Calculations on a NiSc4O8(201) slab (Cmmm, No. 65) (spin-paired calculation) with r2SCAN+U+rVV10 (remark: perhaps lowered by a distortion) yield a surface energy σ of 0.87 J m-2.

With DFT (r2SCAN), we obtain for H_i in Ca2Hf7O16 (R-3, No. 148) an Eb of one added H atom of -2.01 eV, a volume change on inserting one H atom of 1.1 Å^3 and a net cell magnetic moment change ΔM for one added H atom of 1 Bohr magnetons.

Calculations on La2NiBi4 (P-4m2, No. 115) with DFT (r2SCAN) yield a magnetization M of 0.00 Bohr magnetons per atom.

With evGW0 from r2SCAN, we obtain for GaAl3N4 (Pm, No. 6) a smallest direct gap from eigenvalue self-consistent GW0 of 5.76 eV. In experiments on Al0.75Ga0.25N (alloy, wurtzite, P63mc), the band gap is 5.25 eV (film, 300 K, deep-UV photoluminescence).

With DFT (r2SCAN), we obtain for GdHg5 (Cmmm, No. 65) a cell volume per atom of 24.2 Å3/atom.

With DFT (r2SCAN), we obtain for the (10-10) surface of Dy2Mn12P7 (P-6) a molecular NH3 adsorption energy (DFT, r2SCAN) of -1.04 eV.

Calculations on La3Au4Al4 (Immm, No. 71) with DFT (r2SCAN) yield a G-modulus of 36 GPa and an elastic modulus (E) of 96 GPa.

Calculations on Pd28B12O (P3m1, No. 156) (spin-paired calculation) with DFT (r2SCAN) yield a cell volume per atom of 12.3 Å3/atom.

With DFT (r2SCAN), we obtain for Lu7Y8InO16(O2)8 (Cm, No. 8) a magnetization M of 0.00 Bohr magnetons per atom.

Calculations on Sr2YNiPO3 (P4/nmm) with DFT (r2SCAN) yield a cell volume per atom of 17.0 Å3/atom.

Calculations on CaV3O6 (P21/c, No. 14) with r2SCAN+U yield a max. atomic moment of 1.49 Bohr magnetons, a μ0M of 0.54 T and an energy gain of the FM state over the most stable alternative spin configuration of 5 meV per magnetic atom.

Calculations on the (010) surface of Ti2VC2 (C2/m) with DFT (r2SCAN) yield a surface energy σ of 1.94 J m-2.

Calculations on TiRh5 (Cmmm, No. 65) with DFT (r2SCAN) yield an incompressibility of 259 GPa.

Calculations on Rh5Pt (Cmmm) with DFT (r2SCAN) yield a ρ of 14.05 g/cm³, a decomposition energy (negative if stable) of 0 meV atom⁻¹, an atomization energy per atom of 5.50 eV per atom and a total DOS at the Fermi energy of 1.35 per eV per atom.

Calculations on interstitial H in Pr3Th5As8 (R-3m) with r2SCAN+rVV10 (remark: 4f moments left out) yield an Eb of one added H atom of -0.22 eV, a volume change on inserting one H atom of 1.0 Å^3 and a net cell magnetic moment change ΔM for one added H atom of 0.00 Bohr magnetons.

Calculations on NbZn5 (P4/mmm) with DFT (r2SCAN) yield a computed electronic band gap of 0.00 eV.

Calculations on a La3Ni4P4(114) slab (Immm, No. 71) (spin-paired calculation) with DFT (r2SCAN) yield a surface energy σ of 1.13 J m-2.

With DFT (r2SCAN), we obtain for neutral V_Cr in Y2FeCrO6 (P21/c, No. 14) (chromium chemical potential at its upper limit) an E_form of 6.85 eV.

With DFT (r2SCAN), we obtain for a CuPt-ordered Ga2AsP(11-20) slab (R3m, No. 160) a surface energy σ of 0.79 J m-2.

With DFT (r2SCAN), we obtain for a MgCoAl4(110) slab (Cmcm, No. 63) a surface energy σ of 1.31 J m-2.

With DFT (r2SCAN), we obtain for BaCa(O2)2 (P4/mmm, No. 123) a cell volume per atom of 14.6 Å3/atom.

With hybrid DFT (HSE06), we obtain for KSbSe2 (P-1, No. 2) a computed electronic band gap of 2.09 eV.

With DFT (r2SCAN), we obtain for a Fe7Ge3(11-2) slab (C2/m, No. 12) (slab: large) a DFT-r2SCAN adsorption energy of atomic oxygen of -0.64 eV.

Calculations on Bi2Ge2O7 (C2/m, No. 12) with a fit to the RPA's screening (on r2SCAN's bands) yield an inverse range of the dielectric screening of 1.31 Å⁻¹.